First-principles data

According to PBEsol, PdNiSi (palladium nickel silicide) (space group P-62m) (+1.5% [0001] uniaxial strain) (remark: doubtful) has a strain energy Es of 0.770 meV per atom.
At the r2SCAN level, NbTaC2 (space group P4/mmm) (on the lattice of ZrTaC2) shows a B0 of 240 GPa.
According to PW91, ZrNbN2 (zirconium niobium nitride) (space group P-6m2) (+3% [11-20] uniaxial strain) has an electronic DOS in a window of about ±0.2 eV centered on the Fermi energy of 0.428 states/eV per atom and an average electron speed at the Fermi level of 4.135 10⁵ m/s.
According to PBEsol, low quartz (SiO2) (+2% [0001] uniaxial strain) (remark: doubtful) has an average strain perpendicular to the loading direction of -0.115 %.
According to GFN1-xTB (tight binding), C5 Nb1 Si4 (space group I-4m2) (+1% strain along [001], no Poisson relaxation) has an electronic DOS in a window of about ±0.2 eV centered on the Fermi energy of 0.450 states/eV per atom, a strain energy Es of 0.938 meV per atom and a tension-positive uniaxial stress of 2.717 GPa.
According to PBE, LaCeBr6 (lanthanum cerium bromide) (space group P-6) (+3% [0001] uniaxial strain) has a volume per atom of 31.9 Å³/atom.
According to vdW-DF2, Br2 Cd1 Cl2 Hg1 (space group P21/m) has a directional harmonic mean hole mass ⟨1/mh*⟩⁻¹ of 1.179 m_0.
At the SCAN level, GaP (space group R-3m) (remark: doubtful: it includes the strain energy of another functional's geometry) shows an E − EZB of 139.8 meV per atom.
At the SevenNet-0 (machine-learned potential) level, Br6 Cs3 P1 (space group Fm-3m) shows a volume per atom of 42.2 Å³/atom.
According to PBEsol, Hf2SnSiO8 (space group Pm) has a ΔHf of -2.87 eV atom⁻¹.
At the rVV10 level, CrPtS4 (chromium platinum sulfide) (space group P2/m) (under biaxial strain of +1% in the (100) plane) shows a unit-cell parameter a of 5.050 Å, a b of 3.585 Å, a c lattice constant of 6.146 Å, a mass per unit volume of 5.601 g/cc, an average nearest-neighbor distance of 2.408 Å and a minimum first-shell coordination distance d_min of Cr of 2.400 Å.
According to r2SCAN, HfTiO4 (space group P21/m) has a ΔHf of -3.50 eV atom⁻¹. When HfTiO4 (orthorhombic alpha-PbO2 type, disordered, Pbcn) is measured, the formation enthalpy is -2034 kJ/mol (powder, 298 K, oxide-melt solution calorimetry with tabulated oxide enthalpies).
At the PBE level, Al1 C1 Hf1 Si1 (space group R3m) shows a mass per unit volume of 7.079 g/cc, an average nearest-neighbor distance of 2.312 Å, a unit-cell parameter a of 3.178 Å, a c lattice constant of 19.75 Å and a mean bond length between the Hf site and its 3 nearest neighbours of 2.263 Å.
At the PBE0@PBE level, PbZnSSe (space group P3m1) (+1.5% uniaxial strain along [1-100]) (remark: doubtful: the step to a band edge, which was taken from another method's bands, may not hold here) shows a calculated band gap of 0.89 eV.
At the r2SCAN level, Na2VAlO4 (sodium vanadium aluminum oxide) (space group C2/m) ((010)-layered antiferromagnetic order) shows a net spin moment of 0.00 μB per atom.
According to PET-OMAD-S (machine-learned potential), HfTiN2 (hafnium titanium nitride) (space group P-6m2) has a B0 of 243 GPa.
At the revPBE level, anatase TiO2 (space group I41/amd) shows a volume per atom of 11.9 Å³/atom. When it is measured, the volume is 11.36 Å³/atom (diffraction).
At the PBEsol level, YCl3 (yttrium chloride) (space group P63/m) (-2.4% strain along [0001], no Poisson relaxation) (remark: doubtful) shows a directional harmonic mean hole mass ⟨1/mh*⟩⁻¹ of 1.122 m_0.
According to SevenNet-l3i5 (machine-learned potential), Mg4Ga2O7 (magnesium gallium oxide) (space group P63/mmc) has a volume per atom of 11.6 Å³/atom.
According to PBE+D3(BJ), PbSnP2 (space group R3m) (+4.5% biaxial strain in the (0001) plane) has a unit-cell parameter a of 4.200 Å, a c lattice constant of 25.54 Å, a mass per unit volume of 4.952 g/cc, an average nearest-neighbor distance of 2.594 Å, a minimum first-shell coordination distance d_min of P of 2.494 Å and a d_max from P to its first coordination shell of 2.750 Å.
At the WC level, VSe (vanadium selenide) (space group R-3m) shows a largest on-site spin moment of 2.279 Bohr magnetons.
At the LDA level, Na2Cl3 (sodium chloride) (space group R-3c) shows a unit-cell parameter a of 7.305 Å, a c lattice constant of 14.01 Å, a mass per unit volume of 2.344 g/cc and an average nearest-neighbor distance of 2.692 Å.
At the PBEsol level, YVAs2 (space group P4/mmm) shows a calculated band gap of 0.00 eV.
At the PBE level, Ge1 O4 Sn1 (space group P2/c) (remark: doubtful) shows a directional harmonic mean hole mass ⟨1/mh*⟩⁻¹ of 2.132 m_0.